Computed values

Experimentally, ZnSiO3 (C2/c) has a volume of 11.05 Å³/atom (diffraction). With MACE-MPA-0+D3(BJ) (machine-learned potential), we obtain for ZnSiO3 (C2/m) an average volume per atom of 10 Å³ per atom.

Calculations on LiYS2 (R-3m) with DFT (PBEsol) yield an average volume per atom of 20 Å³ per atom.

When Bi2Te3 (R-3m) is measured, the volume is 33.95 Å³/atom (diffraction). With PBE+D3(BJ), we obtain for Bi2Te3 (R-3m) an average volume per atom of 34 Å³ per atom.

Calculations on Y2ScAl3N6 (C2/m) with PET-MAD-S 1.6 (machine-learned potential) yield an average volume per atom of 11 Å³ per atom.

Calculations on orthorhombic ZnSiN2 with PET-OMat-S (machine-learned potential) yield an average volume per atom of 11 Å³ per atom.

Calculations on CuPt-ordered InGaSb2 (R3m) with DFT (PBEsol) yield an average volume per atom of 32 Å³ per atom.

Calculations on TiSn2S6 (C2/m) with r²SCAN+D3(BJ) yield an average volume per atom of 22 Å³ per atom.

With DFT (PBEsol), we obtain for In2PAs (I-42d) an average volume per atom of 27 Å³ per atom.

Calculations on LiTbPb (F-43m) with DFT (PBEsol) yield an average volume per atom of 24 Å³ per atom.

In the lab, ZnS (F-43m) shows a volume of 19.09 Å³/atom (diffraction). Calculations on zinc-blende ZnS (F-43m) with DFT (PBEsol) yield an average volume per atom of 19 Å³ per atom.

With PBE+D3(BJ), we obtain for Cu6TeS2Se3 (P3m1) an average volume per atom of 19 Å³ per atom.

Calculations on CsPbCl2F (Cmmm) with PET-MAD-S 1.6 (machine-learned potential) yield an average volume per atom of 31 Å³ per atom.

With PET-MAD-S 1.6 (machine-learned potential), we obtain for Y2ClF (R3m) an average volume per atom of 24 Å³ per atom.

Calculations on Nb2S5 (C2) with DFT (r2SCAN) (remark: doubtful: it relaxed to a cell whose proportions differ from the given one's by over 8%) yield an average volume per atom of 25 Å³ per atom.

In experiments on NaS (R-3m), the volume is 26.23 Å³/atom (diffraction). With DFT (PBE), we obtain for α-NaS an average volume per atom of 23 Å³ per atom.

Calculations on Mg3ZnSe4 (Cmmm) with DFT (PBEsol) yield an average volume per atom of 20 Å³ per atom.

Calculations on Al4AsP3 (P-43m) with PBE+D3(BJ) yield an average volume per atom of 21 Å³ per atom.

Calculations on Sn2SiGeO8 (Immm) with DFT-LDA yield an average volume per atom of 10 Å³ per atom.

With SevenNet-l3i5 (machine-learned potential), we obtain for Cr2Mo2FeCoB4 (P2/m) an average volume per atom of 10 Å³ per atom.

Experimentally, YAlO3 (P63/mmc) has a volume of 12.34 Å³/atom (diffraction). Calculations on YAlO3 (R-3c) with SevenNet-l3i5 (machine-learned potential) yield an average volume per atom of 10 Å³ per atom.

Calculations on YInSc4AlN7 (Imm2) with DFT (PBE) yield an average volume per atom of 12 Å³ per atom.

Calculations on Sc3AlN4 (P2_1/m) with DFT (PBE) yield an average volume per atom of 11 Å³ per atom.

Calculations on SnSi2GeO8 (Pmmm) with DFT (PBE) yield an average volume per atom of 10 Å³ per atom.

With DFT (PBEsol), we obtain for In2PSb (P-4m2) an average volume per atom of 30 Å³ per atom.

Calculations on Li2Pd4BiAsO8 (P4mm) with SevenNet-0 (machine-learned potential) yield an average volume per atom of 13 Å³ per atom.

Measurements on Mg (P63/mmc) find a volume of 23.24 Å³/atom (diffraction). With DFT (PBEsol), we obtain for Mg (Im-3m) (remark: doubtful) an average volume per atom of 22 Å³ per atom.

Calculations on La2HgCuSb4 (P-4m2) with DFT (PBE) yield an average volume per atom of 27 Å³ per atom.

With DFT (PBEsol), we obtain for In10SbP3As6 (P1) an average volume per atom of 28 Å³ per atom.

Calculations on LaYAl2O6 (P4/mmm) with SevenNet-0+D3(BJ) (machine-learned potential) yield an average volume per atom of 10 Å³ per atom.

In the lab, BiPd (P63/mmc) shows a volume of 22.04 Å³/atom (diffraction). Calculations on BiPd (P63/mmc) with DFT (PBEsol) yield an average volume per atom of 22 Å³ per atom.

When PbTe (Fm-3m) is measured, the volume is 33.36 Å³/atom (120 K, diffraction). Calculations on rock-salt PbTe with PW91 yield an average volume per atom of 35 Å³ per atom.

In experiments on Mg2Si (Fm-3m), the volume is 21.22 Å³/atom (diffraction). Calculations on cubic Mg2Si with DFT (PBEsol) yield an average volume per atom of 21 Å³ per atom.